First-principles data

crystal, space group, system, functional, result
BaGd₂PtO₅, P4/mbm, -, "PBEsol ΔSCF, scaled to measurement", estimated energy of Ce³⁺'s lowest 4f-5d absorption 2.62 eV
Ni2Co3O8, C2/m, (20-1) surface, r²SCAN, surface energy 1.16 J/m2
TmAgMo₂O₈, P4/nnc, ISPIN = 1, r²SCAN, bulk modulus 78 GPa
La3SnO6, R-3, O vacancy, "the study of a defect (r2SCAN, against HSE06's band edges)", mid-gap formation energy of an O vacancy at the oxygen-poor limit 0.72 eV